## K3H2F (Immm), at 4.5 GPa
GGA-PBEsol results
volume: 17.5 Å³ per atom

## tetragonal InTlCu$_2$Se$_4$ (I$\bar{4}$, #82)
PET-OMAD-S (machine-learned potential) results
volume: 24.6 Å³ per atom

## B2NSb (R3m)
GGA-PBEsol results
volume: 11.8 Å³ per atom

## rhombohedral BiScSr$_2$O$_6$ (R$\bar{3}$, #148)
r²SCAN results
volume: 13.8 Å³ per atom

## tetragonal Al$_2$CuRh$_3$ (P4/mmm, #123)
optB86b-vdW results
volume: 13.2 Å³ per atom

## orthorhombic In$_3$SbSe$_2$ (Immm, #71), at 0.5 GPa
GGA-PBEsol results
volume: 25.2 Å³ per atom

## monoclinic SrC$_2$ (C2/m, #12)
GGA-PBEsol results
volume: 18.7 Å³ per atom
experiment: SrC2 (I4/mmm): volume = 19.09 Å³/atom (diffraction)

## Nb2Mo3 (R-3m), at 2 GPa
TM results
volume: 16.3 Å³ per atom

## tetragonal LiSrSF (P4/nmm, #129)
PET-MAD-S 1.6 (machine-learned potential) results
volume: 17.5 Å³ per atom

## tetragonal AlYLi$_2$O$_4$ (I$\bar{4}$2m, #121)
GGA-PBEsol results
volume: 10.1 Å³ per atom

## monoclinic PbSnBa$_2$O$_6$ (C2/m, #12)
GGA-PBEsol results
volume: 14.8 Å³ per atom

## tetragonal AlGa$_2$AsSb$_2$ (I$\bar{4}$m2, #119), -1% uniaxial strain along [110]
GGA-PBEsol results
volume: 21.2 Å³ per atom

## orthorhombic ZnGeAs$_2$ (Pna2$_1$, #33)
SG4 results
volume: 22.3 Å³ per atom
experiment: ZnGeAs2 (I-42d): volume = 22.40 Å³/atom (diffraction)

## rhombohedral GeBiTe$_3$ (R$\bar{3}$, #148), +1.5% uniaxial strain along [1-100]
r2SCAN+D3(BJ) results
volume: 34.1 Å³ per atom

## trigonal IrNaTe$_2$ (P$\bar{3}$m1, #164)
SevenNet-0 (machine-learned potential) results
volume: 26.1 Å³ per atom

## B19 TiPt (Pmma), -2% biaxial strain in the (001) plane
MACE-MPA-0 (machine-learned potential) results
volume: 15.3 Å³ per atom
experiment: unstrained TiPt (Pm-3m): volume = 16.26 Å³/atom (diffraction)

## tetragonal Ga$_4$NSb$_2$As (I$\bar{4}$2m, #121)
GGA-PBEsol results
volume: 21.8 Å³ per atom

## monoclinic MoNbSi$_4$ (C2/m, #12)
MS1 results
volume: 14.0 Å³ per atom

## KMg4Bi3 (P4/mmm)
LDA results
volume: 30.0 Å³ per atom

## LaYCo (Immm), -0.8% uniaxial strain along [100]
PET-OMat-S (machine-learned potential) results
volume: 26.1 Å³ per atom

## cubic CoCr$_2$ (Fd$\bar{3}$m, #227), -0.5% biaxial strain in the (111) plane
PET-MAD-S 1.6 (machine-learned potential) results
volume: 11.1 Å³ per atom

## orthorhombic Zr$_2$O (Pnnm, #58)
HSE results
volume: 15.7 Å³ per atom

## tetragonal CoSi$_2$ (I4/mcm, #140)
r²SCAN results
volume: 11.8 Å³ per atom
experiment: CoSi2 (Fm-3m): volume = 12.87 Å³/atom (diffraction)

## cubic Ni$_3$CrS$_4$ (P$\bar{4}$3m, #215)
HSE results
volume: 17.4 Å³ per atom